| Crystal | Symmetry | Case | Method | Result | measured |
|---|---|---|---|---|---|
| Sc3Al2N2 | I4/mmm | - | DFT (r2SCAN) | average volume per atom 14.3 Å3/atom | - |
| cubic K2Pb2O3 | I2_13 | - | hybrid DFT (HSE06) | calculated E_gap 2.27 eV | - |
| tetragonal Ti5TcO12 | P-42_1m | - | DFT (r2SCAN) | crystal density 4.64 g cm⁻³; decomposition energy (negative if stable) 12 meV/atom; cohesive energy per atom 6.58 eV per atom | - |
| Ni6ScO8 | Fm-3m | - | DFT (r2SCAN) | largest site-resolved magnetic moment 0.16 Bohr magnetons; magnetisation μ0M 0.07 T; unsigned degree of spin polarisation at EF 100 %; magnetic energy difference ΔE = E_other − EFM (lowest-energy other order) 6.2 meV per magnetic atom | - |
| orthorhombic MgZn2O3 | Immm | - | DFT (r2SCAN) | elastic shear modulus 90 GPa; modulus of elasticity 231 GPa | - |
| tetragonal ZrPt5Si | P4/mmm | (001) slab | DFT (r2SCAN) | work function φ 5.23 eV | - |
| monoclinic Ni2Pd3Te5Se5 | Cm | - | r2SCAN+rVV10 | crystal density 7.56 g cm⁻³; decomposition energy (negative if stable) 33 meV/atom; cohesive energy per atom 3.59 eV per atom; D(EF) 0.48 per eV per atom | - |
| Lu2NiSn6 | Cmmm | (110) surface, no spin | DFT (r2SCAN) | γ_surf 0.86 J m-2 | - |
| rhombohedral Ni3Ga4 | R-3m | - | DFT (r2SCAN) | calculated E_gap 0.00 eV | - |
| monoclinic Mg2RuCl6 | C2/m | - | DFT (r2SCAN) | magnetic moment 0.00 μB/atom | - |
| triclinic Cu2HfI6 | P-1 | - | r2SCAN+rVV10 | average volume per atom 34.6 Å3/atom | - |
| orthorhombic Sr5PbGaN3 | Pnma | - | hybrid DFT (HSE06) | calculated direct gap Eg^dir 0.11 eV; calculated energy gap including spin-orbit interaction 0.00 eV | - |
| hexagonal Rb7Sc6O12 | P-62m | no spin | r2SCAN+rVV10 | average volume per atom 19.1 Å3/atom | - |
| ZnHfTiO5 | Pmma | - | hybrid DFT (HSE06) | calculated direct gap Eg^dir 4.26 eV | - |
| FePt2 | I4/mmm | (101) surface | DFT (r2SCAN) | γ_surf 2.10 J m-2 | - |
| WMoS4 | P-6m2 | - | hybrid DFT (HSE06) | calculated E_gap 1.28 eV | WMoS4 (alloy, P63/mmc): band gap = 1.4 eV (photoluminescence at ambient conditions) |